Task: estimate the GLLB-SC result for GaBa2O3Br (P4/nmm) (at a pressure of 3 GPa).
Answer: theoretical direct band gap 4.117 eV

Task: estimate the GGA-PBEsol result for ZnS (zinc(II) sulfide) (I4/m).
Answer: theoretical direct band gap 2.089 eV
In experiments on ZnS (zincblende, F-43m), the band gap is 3.54 eV (300 K, direct).

Task: estimate the GGA-PBEsol result for boron subarsenide (B6As) (under +2.25% shear between [0001] and [11-20]).
Answer: strain-induced change in total energy 2.538 meV/atom and shear component of the stress tensor 3.930 GPa

Q: What does rVV10 give for Sn4VTe10 (P-3m1) (-3% uniaxial deformation along [11-20])?
A: The a-axis lattice constant is 4.311 Å, the c-axis length is 30.67 Å, the crystal density is 6.270 g/cm³, the nearest-neighbor distance averaged over all atoms is 2.994 Å, the min. V–1NN distance is 2.822 Å and the d_max from V to its first coordination shell is 2.847 Å.

Q: What does HSE06+D3 give for GaSCl (Amm2) (+1.5% biaxial strain parallel to (001))?
A: The theoretical direct band gap is 4.321 eV, the hole effective mass mh* harmonically averaged over directions is 2.042 m0, the strain-induced change in total energy is 1.782 meV/atom and the average in-plane stress (tensile positive) is 0.951 GPa.

Q: What does HSE12s give for PtNi2IrSc2 (C2/m)?
A: The average DOS within approximately ±0.4 eV of the Fermi level is 0.599 states/eV per atom.

Task: estimate the HSE result for Mn2Ba3O5 (Immm) (constrained to the Ba3Cu2O5 lattice).
Answer: magnetic moment 0.69 μB/atom

Task: estimate the MACE-MPA-0 (machine-learned potential) result for Mo2AsN (Pmm2).
Answer: Hill-averaged shear modulus GH 52.50 GPa, modulus of elasticity (Hill average) 146.1 GPa, νH 0.391, longitudinal sound speed in the polycrystalline material 5.755 km s⁻¹, transverse wave speed cT in a polycrystalline solid 2.433 km s⁻¹ and Debye temperature from elastic constants 347.0 K

Q: What does BEEF-vdW give for GaAlNi2Ca (I-4m2)?
A: The formation energy per atom is -0.40 eV atom⁻¹.

Task: estimate the WC result for InCuIrTa (F-43m).
Answer: formation energy per atom -0.19 eV atom⁻¹

Task: estimate the GGA-PBEsol result for Pt2Mo (P6/mmm).
Answer: cell volume per atom 15.1 Å3/atom
When Pt2Mo (Immm) is measured, the volume is 14.77 Å³/atom (diffraction).

Task: estimate the GGA-PBEsol result for KScTe2 (R-3m).
Answer: bulk modulus 33 GPa